Calculated properties

Compound & Space group & System & Method & Result & expt. \\
\hline
monoclinic GaInO₃ & - & - & DFT (PBEsol) & a-axis length 12.98 angstrom; lattice parameter b 3.227 angstrom; lattice constant c 6.007 angstrom; crystallographic density D_x 6.273 g/cm³; average distance from each atom to its closest neighbor 1.903 angstrom; angle between the a and c axes of the conventional cell 101.8 degrees & - \\
HfNiSi₄ & C2/m & - & DFT (PBEsol) & a-axis length 6.349 angstrom; lattice parameter b 3.674 angstrom; lattice constant c 8.110 angstrom; crystallographic density D_x 6.356 g/cm³; average distance from each atom to its closest neighbor 2.367 angstrom; mean interatomic distance between hafnium and its 8 nearest neighbouring atoms 2.732 angstrom & - \\
Cu₂InO₄Sc & P3̄m1 & - & DFT (LDA) & a-axis length 3.222 angstrom; lattice constant c 11.34 angstrom & - \\
rutile molybdenum(IV) oxide & P4₂/mnm & - & DFT (LDA) & a-axis length 4.851 angstrom; lattice constant c 2.667 angstrom; crystallographic density D_x 6.771 g/cm³; average distance from each atom to its closest neighbor 1.932 angstrom; shortest interatomic distance d_min 1.932 angstrom & a = 4.847, c = 2.814 Å (diffraction); MoO2 (P21/c): density 6.4 g/cm³ (283 K) \\
rock-salt SnAs & Fm-3m & Si substituting for As, 1 in 16 & DFT (PBE) & a-axis length 5.797 angstrom; mean dopant–neighbour distance over the 6 closest atoms 2.844 angstrom; volume change per atom -0.612 % & - \\
O₄SiSn & C222₁ & - & DFT (PBEsol) & a-axis length 7.208 angstrom; lattice parameter b 7.237 angstrom; lattice constant c 7.474 angstrom; crystallographic density D_x 3.591 g/cm³; average distance from each atom to its closest neighbor 1.688 angstrom; mean interatomic distance between tin and its 4 nearest neighbouring atoms 1.945 angstrom & - \\
Na4MgAu & I422 & Mn substituting for Mg, 1 in 4 & DFT (PBEsol) & a-axis length 7.802 angstrom; lattice constant c 5.370 angstrom; mean dopant–neighbour distance over the 2 closest atoms 2.625 angstrom; volume change per atom -1.699 % & - \\
MgCd4Se3Te2 & Cm & - & DFT (PBEsol) & a-axis length 14.60 angstrom; lattice parameter b 4.418 angstrom; lattice constant c 10.78 angstrom & - \\
FePI & Pmn21 & Ge substituting for P, 1 in 8 & DFT (PBEsol) & a-axis length 3.521 angstrom; lattice parameter b 5.121 angstrom; lattice constant c 5.861 angstrom; mean dopant–neighbour distance over the 3 closest atoms 2.412 angstrom; volume change per atom 1.390 % & - \\
HgMgS₂ & P4̄m2 & - & DFT (PBEsol) & a-axis length 4.113 angstrom; lattice constant c 5.654 angstrom; crystallographic density D_x 5.018 g/cm³; average distance from each atom to its closest neighbor 2.472 angstrom; mean interatomic distance between sulfur and its 4 nearest neighbouring atoms 2.496 angstrom & - \\
GeN₈Si₅ & Pm & C-on-N substitution (site 6 of 8), on 1 of 24 sublattice sites & DFT (r2SCAN) & a-axis length 7.684 angstrom; lattice parameter b 2.946 angstrom; lattice constant c 7.683 angstrom; mean dopant–neighbour distance over the 3 closest atoms 1.824 angstrom; volume change per atom 0.891 % & - \\
HgS₄Zn₃ & P3m1 & - & DFT (PBEsol) & a-axis length 3.858 angstrom; lattice constant c 12.83 angstrom; crystallographic density D_x 5.272 g/cm³; average distance from each atom to its closest neighbor 2.344 angstrom; shortest interatomic distance d_min 2.309 angstrom & - \\
dicalcium germanide & Pnma & As-on-Ge substitution, doped with 25% arsenic & DFT (r2SCAN) & a-axis length 7.649 angstrom; lattice parameter b 4.801 angstrom; lattice constant c 9.096 angstrom; mean dopant–neighbour distance over the 9 closest atoms 3.226 angstrom; volume change per atom -0.096 % & - \\
Ag₃Cu₅O₄ & Pm & N-on-O substitution (next to 1 Cu), doped with 25% nitrogen & DFT (PBEsol) & a-axis length 4.408 angstrom; lattice parameter b 6.356 angstrom; lattice constant c 6.058 angstrom; average nearest-neighbor distance at the doped site 1.780 angstrom; volume change per atom -1.166 % & - \\
rock salt indium mononitride & Fm3̄m & - & DFT (r2SCAN) & a-axis length 4.662 angstrom & - \\
SnSb & - & (100) film, about 9 Å thick & DFT (PBE) & a-axis length 3.183 angstrom; lattice parameter b 6.052 angstrom; average distance from each atom to its closest neighbor 3.028 angstrom; z_max − z_min of the atomic positions 5.979 angstrom & - \\
Li₄Nb₃Ti & R3̄m & Cu-on-Li substitution (site 1 of 2), -1% biaxial strain in the (111) plane, 1/16 doping & DFT (PBEsol) & a-axis length 8.666 angstrom; lattice constant c 5.384 angstrom; mean dopant–neighbour distance over the 8 closest atoms 2.678 angstrom; volume change per atom -0.262 % & - \\
AlCu₂GaO₄ & P3̄m1 & - & DFT (PBE) & a-axis length 2.948 angstrom; lattice constant c 11.48 angstrom; crystallographic density D_x 5.529 g/cm³; average distance from each atom to its closest neighbor 1.898 angstrom; shortest interatomic distance d_min 1.871 angstrom & - \\
willemite-II trisilicon tetranitride & - & In-on-Si substitution, doped with 16.7% indium & DFT (PBEsol) & a-axis length 6.669 angstrom; mean dopant–neighbour distance over the 4 closest atoms 2.023 angstrom; volume change per atom 10.19 % & - \\
FePt₃ & P4/mmm & - & DFT (LDA) & a-axis length 3.842 angstrom; lattice constant c 3.805 angstrom & - \\
C₂HfTi & P4/mmm & vanadium-on-Ti substitution, on 1 of 8 sublattice sites & DFT (PBEsol) & a-axis length 3.158 angstrom; lattice constant c 4.444 angstrom; mean dopant–neighbour distance over the 6 closest atoms 2.196 angstrom; volume change per atom -0.687 % & - \\
MgO₂Zn & P4̄m2 & Sn-on-Zn substitution, on 1 of 8 sublattice sites & DFT (PBE) & a-axis length 3.309 angstrom; lattice constant c 4.624 angstrom; mean dopant–neighbour distance over the 4 closest atoms 2.236 angstrom; volume change per atom 3.348 % & - \\
cubic barium zirconium oxide & - & - & DFT (PBE) & a-axis length 4.227 angstrom; crystallographic density D_x 6.079 g/cm³; average distance from each atom to its closest neighbor 2.289 angstrom; mean interatomic distance between barium and its 12 nearest neighbouring atoms 2.989 angstrom & a = 4.19 Å, density 6.26 g/cm³ (cubic, theoretical (X-ray) density) \\
K₂O₆SbTa & P4/mmm & N-on-O substitution (next to 1 Sb and 1 Ta), doped with 16.7% nitrogen & DFT (r2SCAN) & a-axis length 4.010 angstrom; lattice constant c 8.031 angstrom; mean dopant–neighbour distance over the 2 closest atoms 2.013 angstrom; volume change per atom 2.490 % & - \\
monoclinic rubidium tantalate & - & - & DFT (PBEsol) & a-axis length 9.609 angstrom; lattice parameter b 8.515 angstrom; lattice constant c 8.121 angstrom; angle between the a and c axes of the conventional cell 95.09 degrees & a = 9.589, b = 8.505, c = 8.135 Å (X-ray diffraction, on the paper's own axes) \\
indium monoarsenide & I4̄m2 & Cd-on-In substitution, doped with 6.25% cadmium and biaxially strained by -3% in the (001) plane & DFT (PBEsol) & a-axis length 4.175 angstrom; lattice constant c 6.279 angstrom; mean dopant–neighbour distance over the 4 closest atoms 2.590 angstrom; volume change per atom -0.146 % & - \\
MgZn2S2Se & P3m1 & - & DFT (PBEsol) & a-axis length 3.920 angstrom; lattice constant c 9.643 angstrom & - \\
6H-carborundum & - & N-on-C substitution (site 2 of 3), doped with 5.56% nitrogen & DFT (r2SCAN) & a-axis length 3.072 angstrom; lattice constant c 15.06 angstrom; mean dopant–neighbour distance over the 4 closest atoms 1.900 angstrom; volume change per atom -0.656 % & - \\
diantimony tritelluride & - & nanosheet & DFT (PBE) & a-axis length 4.314 angstrom; z_max − z_min of the atomic positions 7.409 angstrom & - \\
Al₃As₄In & Cm & - & DFT (PBEsol) & a-axis length 13.55 angstrom; lattice parameter b 4.087 angstrom; lattice constant c 7.076 angstrom; angle between the a and c axes of the conventional cell 100.0 degrees & - \\
Ge₄NbTi & F222 & Ta-on-Ti substitution, doped with 25% tantalum & DFT (r2SCAN) & a-axis length 5.015 angstrom; lattice parameter b 8.724 angstrom; lattice constant c 8.817 angstrom; mean dopant–neighbour distance over the 10 closest atoms 2.813 angstrom; volume change per atom 0.321 % & - \\
TiSnSe4 & Imma & - & DFT (PBEsol) & a-axis length 7.015 angstrom; lattice parameter b 7.702 angstrom; lattice constant c 10.74 angstrom; crystallographic density D_x 5.521 g/cm³; average distance from each atom to its closest neighbor 2.584 angstrom; shortest interatomic distance d_min 2.547 angstrom & - \\